DFT results

Q: What does DFT (PBEsol) give for CsDyCdSe3 (Cmcm)?
A: The ΔHf is -1.37 eV/atom.

Experimentally, TiNiO3 (R-3) has a formation enthalpy of -1202.4 kJ/mol (298 K).
Task: estimate the r2SCAN+U result for ilmenite TiNiO3.
Answer: ΔHf -2.48 eV/atom

Experimentally, Ag2Y (I4/mmm) has a formation enthalpy of -79.8 kJ/mol (high-temperature direct synthesis calorimetry).
Task: estimate the revPBE+D3 result for Ag2Y (I4/mmm).
Answer: ΔHf -0.31 eV/atom

As measured, CoF2 (P42/mnm) has a formation enthalpy of -692 kJ/mol (298 K).
Task: estimate the vdW-DF3-opt2 result for rutile CoF2.
Answer: ΔHf -1.79 eV/atom

Task: estimate the r2SCAN+D3 result for UB2 (P6/mmm).
Answer: magnetization M 0.38 μB per atom

Q: What does r2SCAN+D3 give for CsSCN (Pnma)?
A: The isotropic modulus of rigidity is 5.53 GPa, the orientation-averaged Young's modulus is 14.8 GPa, the polycrystalline Poisson's ratio ν is 0.337, the c11 is 20.2 GPa, the c12 is 7.8 GPa and the c13 is 16.2 GPa.

In experiments on InSb2Se4Br (C2/m), the band gap is 1.35 eV (UV-vis diffuse reflectance).
Task: estimate the an optimally tuned hybrid with spin-orbit coupling result for InSb2Se4Br (C2/m) (on the r2SCAN+rVV10 structure).
Answer: calculated minimum direct band gap 1.60 eV

When CuCrO2 (R-3m) is measured, the C33 is 470 GPa (experimental value quoted from Aktas et al.).
Task: estimate the r2SCAN+rVV10 result for CuCrO2 (R-3m).
Answer: c33 513 GPa, c44 31.1 GPa and c66 76.2 GPa

As measured, SrF2 (Fm-3m) has an electronic permittivity of 2.07 (fluorite).
Q: What does DFT (PBEsol) give for fluorite-type SrF2 (on the r2SCAN structure) (remark: on the structure from r²SCAN)?
A: The electronic part of the relative permittivity (εel) is 2.27.

When UO2 (Fm-3m) is measured, the ordered moment is 1.8 μB (for U, neutron diffraction).
Q: What does vdW-DF-cx give for UO2 (Fm-3m)?
A: The U spin magnetic moment ms is 1.67 Bohr magnetons.

Experimentally, SnCu2Tl2S4 (Ibam) has a = 5.379, b = 11.268, c = 13.413 Å (175 K, diffraction, on the paper's own axes).
Task: estimate the r2SCAN+D3 result for SnCu2Tl2S4 (Ibam).
Answer: a-axis length 5.264 angstrom, unit cell dimension b 11.365 angstrom and unit-cell parameter c 13.493 angstrom

Q: What does optB86b-vdW give for V4Ba2Te3O18 (C2/c)?
A: The ΔHf is -2.24 eV/atom.

As measured, InCuO2 (R-3m) has a highest zone-centre phonon of 678 cm⁻¹ (3-layer polytype, powder, Raman).
Task: estimate the vdW-DF3-opt2 result for delafossite InCuO2 (R-3m) (remark: without LO-TO splitting).
Answer: highest phonon wavenumber at q = 0 (without LO–TO splitting) 644 cm⁻¹

Measurements on CsAuBr3 (I4/mmm) find a = 7.759, c = 11.308 Å (tetragonal distorted perovskite, powder X-ray diffraction).
Task: estimate the DFT (r2SCAN) result for tetragonal CsAuBr3 perovskite (I4/mmm).
Answer: unit-cell parameter c 11.502 angstrom

In the lab, Bi2Pb3S6 (Cmcm) shows a = 4.09, b = 13.58, c = 20.51 Å (diffraction, on the paper's own axes).
Task: estimate the LAK result for lillianite (Bi2Pb3S6) (remark: it relaxed far from the starting structure).
Answer: a-axis length 4.196 angstrom, unit cell dimension b 13.878 angstrom and unit-cell parameter c 21.209 angstrom

Q: What does vdW-DF-cx give for tetragonal WBaO4?
A: The isotropic modulus of rigidity is 25.7 GPa, the orientation-averaged Young's modulus is 67.8 GPa, the polycrystalline Poisson's ratio ν is 0.318, the c11 is 97.5 GPa, the c12 is 57.6 GPa and the c13 is 43.0 GPa.

Experimentally, Pt5Se4 (P21/c) has a volume of 18.35 Å³/atom (diffraction).
Q: What does PBE0 give for luberoite (Pt5Se4)?
A: The volume per atom is 18.5 Å3/atom.

As measured, Sn2SrSe4 (Fdd2) has a = 21.892, b = 21.893, c = 13.547 Å (293 K, diffraction, on the paper's own axes).
Q: What does DFT (PBEsol) give for Sn2SrSe4 (Fdd2) (remark: it relaxed far from the starting structure)?
A: The a-axis length is 20.851 angstrom, the unit cell dimension b is 21.068 angstrom and the unit-cell parameter c is 14.761 angstrom.

Task: estimate the DFT (PBEsol) result for Tl-2212 (Cu2CaBa2Tl2O8).
Answer: ΔHf -1.58 eV/atom

Q: What does r2SCAN, at 300 K with vibrations give for GaCr2C (P6_3/mmc)?
A: The volume per atom is 12.0 Å3/atom.

Task: estimate the vdW-DF3-opt2 result for La2O2(SO4) (C2/c).
Answer: volume per atom 13.6 Å3/atom

Q: What does HSE06+D3 give for ZnCaOS (P6_3mc)?
A: The volume per atom is 16.8 Å3/atom.

As measured, InGdBa2Se5 (Cmc21) has a = 4.269, b = 18.79, c = 13.269 Å (153 K, diffraction, on the paper's own axes).
Task: estimate the HSE06+D3 result for InGdBa2Se5 (Cmc2_1).
Answer: a-axis length 4.235 angstrom, unit cell dimension b 18.475 angstrom and unit-cell parameter c 13.126 angstrom

In the lab, Pd (Fm-3m) shows a bulk modulus of 189 GPa (isothermal).
Task: estimate the PBEsol, Reuss's bound at 300 K, on the crystal relaxed again in that result for Pd (Fm-3m).
Answer: bulk modulus B0 193 GPa

Measurements on Cs2CdGe3S8 (P212121) find a band gap of 3.38 eV (orthorhombic).
Q: What does mTASK give for Cs2CdGe3S8 (P212121) (on the r2SCAN+rVV10 structure)?
A: The calculated electronic band gap is 3.61 eV.

Experimentally, NaI (Fm-3m) has a cohesive energy of 2.55 eV per atom.
Task: estimate the AFQMC result for rocksalt NaI (on the r2SCAN+rVV10 structure).
Answer: cohesive energy 2.78 eV/atom

In the lab, ZnGeP2 (I-42d) shows a static permittivity of 11.48 (chalcopyrite).
Task: estimate the HSEsol result for chalcopyrite-type ZnGeP2.
Answer: total (electronic + ionic) dielectric constant 11.3

In the lab, Cr2HgS4 (Fd-3m) shows an ordered moment of 2.71 μB (for Cr, 4.2 K).
Task: estimate the revPBE+D3 result for spinel Cr2HgS4 (remark: D3 may have made this false).
Answer: Cr spin magnetic moment ms 2.69 Bohr magnetons

When SrZrO3 (Pnma) is measured, a = 5.811, b = 8.196, c = 5.791 Å (diffraction, on the paper's own axes).
Q: What does BEEF-vdW give for SrZrO3 (Pnma)?
A: The a-axis length is 5.893 angstrom, the unit cell dimension b is 8.285 angstrom and the unit-cell parameter c is 5.846 angstrom.

As measured, ZnGeN2 (Pna21) has a band gap of 3.3 eV (approximate value).
Task: estimate the SCAN result for orthorhombic ZnGeN2 (Pna21).
Answer: calculated electronic band gap 2.14 eV

Task: estimate the hybrid DFT (HSE06) result for cubanite (Fe2CuS3).
Answer: calculated minimum direct band gap 1.98 eV

Task: estimate the r2SCANh result for ZnNd2BaO5 (I4/mcm) (remark: 4f levels left out).
Answer: calculated electronic band gap 4.33 eV